Computed values

According to DFT (PBEsol), a 2D sheet of WPCl (+2% biaxial strain in its plane) has a lowest optical phonon frequency at Γ (imaginary shown as negative) of 214.9 cm^-1. At the DFT (PBE) level, Sr2HfSnO6 [P4/m, no. 83] (-0.8% uniaxial strain along [100]) shows an average volume per atom of 13.8 Å³/atom. At the PET-MAD-S 1.6 (machine-learned potential) level, marcasite FeS2 [Pnnm] (+1% biaxial strain in the (001) plane) shows a strain-induced change in total energy of 2.970 meV per atom and a mean biaxial stress (tension positive) of 3.487 GPa. According to DFT (PBE), bismuth(III) phosphate (BiPO4) [I4_1/amd, no. 141] has a theoretical VBM–CBM gap of 4.36 eV. Measurements on BiPO4 (P21/c) find a band gap of 3.92 eV (powder, diffuse reflectance).